Calculated properties

At the MACE-MPA-0 (machine-learned potential) level, In3Au5S4 (space group No. 12) (remark: doubtful: it relaxed to a cell whose proportions differ from the given one's by over 8%; without LO-TO splitting) shows a highest phonon wavenumber at q = 0 (without LO–TO splitting) of 366 1/cm.
At the SevenNet-l3i5 (machine-learned potential) level, LaCo3Si2 (space group P6/mmm) (remark: without LO-TO splitting) shows a highest phonon wavenumber at q = 0 (without LO–TO splitting) of 376 1/cm.
According to PET-OMat-S (machine-learned potential), lithium aluminum disulfide (space group No. 156) (+3% biaxial strain parallel to (0001), zero out-of-plane strain) (remark: without LO-TO splitting) has a highest phonon wavenumber at q = 0 (without LO–TO splitting) of 533 1/cm.
At the Stillinger-Weber (force field) level, CdZnSeTe (space group No. 25) (+2% biaxial strain parallel to (001), zero out-of-plane strain) (remark: without LO-TO splitting) shows a highest phonon wavenumber at q = 0 (without LO–TO splitting) of 289 1/cm.
According to PET-OMAD-S (machine-learned potential), HfSi5C6 (space group No. 156) (remark: without LO-TO splitting) has a highest phonon wavenumber at q = 0 (without LO–TO splitting) of 886 1/cm.
At the PBEsol+D3(BJ)-ATM level, ordered Zr0.5Ti0.5O2 (space group No. 119) (+2% biaxial strain parallel to (001), zero out-of-plane strain) (remark: without LO-TO splitting) shows a highest phonon wavenumber at q = 0 (without LO–TO splitting) of 609 1/cm. In experiments on unstrained Zr0.5Ti0.5O2 (alloy, Pbcn), the highest zone-centre phonon is 799 cm⁻¹ (Raman spectroscopy).
At the PET-OMat-S (machine-learned potential) level, ScB4P5 (space group No. 160) (remark: without LO-TO splitting) shows a highest phonon wavenumber at q = 0 (without LO–TO splitting) of 771 1/cm.
At the PBE level, ordered In0.2Ga0.8N (space group No. 160) (remark: without LO-TO splitting) shows a highest phonon wavenumber at q = 0 (without LO–TO splitting) of 690 1/cm.
According to GFN1-xTB (tight binding), ordered Ga0.5Al0.5P (space group No. 160) (remark: without LO-TO splitting) has a highest phonon wavenumber at q = 0 (without LO–TO splitting) of 371 1/cm.
At the r²SCAN level, fluorite cadmium(II) fluoride (space group No. 225) (remark: without LO-TO splitting) shows a highest phonon wavenumber at q = 0 (without LO–TO splitting) of 312 1/cm. As measured, it has a highest zone-centre phonon of 315 cm⁻¹ (300 K, Raman scattering).
According to LDA, MgMnTe2 (space group P3m1) (remark: not the ground state; without LO-TO splitting) has a highest phonon wavenumber at q = 0 (without LO–TO splitting) of 263 1/cm.
According to r²SCAN, LaZn (space group No. 221) (remark: without LO-TO splitting) has a highest phonon wavenumber at q = 0 (without LO–TO splitting) of 117 1/cm.
According to optB88-vdW, SrCd2As2 (space group No. 164) ([1-100] axis strained by +3%, remaining dimensions unchanged) (remark: doubtful: the differences between the cells may be largely numerical noise or rounding; without LO-TO splitting) has a highest phonon wavenumber at q = 0 (without LO–TO splitting) of 159 1/cm.
According to r²SCAN, YLuAl2O6 (space group I-42m) (at 20 GPa) (remark: without LO-TO splitting) has a highest phonon wavenumber at q = 0 (without LO–TO splitting) of 894 1/cm.
According to Vashishta (force field), wurtzite silicon carbide (biaxial ε∥ = +1.5%, (0001) plane) (remark: without LO-TO splitting) has a highest phonon wavenumber at q = 0 (without LO–TO splitting) of 993 1/cm. Measurements on unstrained SiC (3-layer polytype, F-43m) find a highest zone-centre phonon of 795 cm⁻¹ (Raman).
At the r²SCAN level, In3PAs2 (space group No. 25) (biaxial ε∥ = -1%, (001) plane) (remark: without LO-TO splitting) shows a highest phonon wavenumber at q = 0 (without LO–TO splitting) of 325 1/cm.
According to PBEsol, 4H-zinc(II) sulfide (space group No. 186) (biaxial ε∥ = +1.5%, (0001) plane) (remark: without LO-TO splitting) has a highest phonon wavenumber at q = 0 (without LO–TO splitting) of 332 1/cm. In experiments on unstrained ZnS (F-43m), the highest zone-centre phonon is 277 cm⁻¹ (Raman scattering at room temperature).
At the r²SCAN level, B2 ruthenium monosilicide (biaxial ε∥ = +3%, (110) plane) (remark: without LO-TO splitting) shows a highest phonon wavenumber at q = 0 (without LO–TO splitting) of 270 1/cm.
According to PBE, lutetium niobate (space group No. 65) (remark: without LO-TO splitting) has a highest phonon wavenumber at q = 0 (without LO–TO splitting) of 775 1/cm.
At the MACE-MPA-0 (machine-learned potential) level, PbFCl-type yttrium oxychloride (remark: without LO-TO splitting) shows a highest phonon wavenumber at q = 0 (without LO–TO splitting) of 485 1/cm.
According to PBE+D3(BJ), antifluorite Li2Se (space group Fm-3m) (remark: without LO-TO splitting) has a highest phonon wavenumber at q = 0 (without LO–TO splitting) of 387 1/cm.
According to PBE, La2NiInSb4 (space group No. 115) (remark: without LO-TO splitting) has a highest phonon wavenumber at q = 0 (without LO–TO splitting) of 161 1/cm.
According to PBEsol, ordered Ga0.25Al0.75As (space group No. 38) (uniaxially strained by +1.5% along [100]) (remark: without LO-TO splitting) has a highest phonon wavenumber at q = 0 (without LO–TO splitting) of 372 1/cm.
At the PET-OMat-S (machine-learned potential) level, RuFe3Pb4 (space group No. 146) (remark: doubtful: it relaxed to a cell whose proportions differ from the given one's by over 8%; without LO-TO splitting) shows a highest phonon wavenumber at q = 0 (without LO–TO splitting) of 194 1/cm.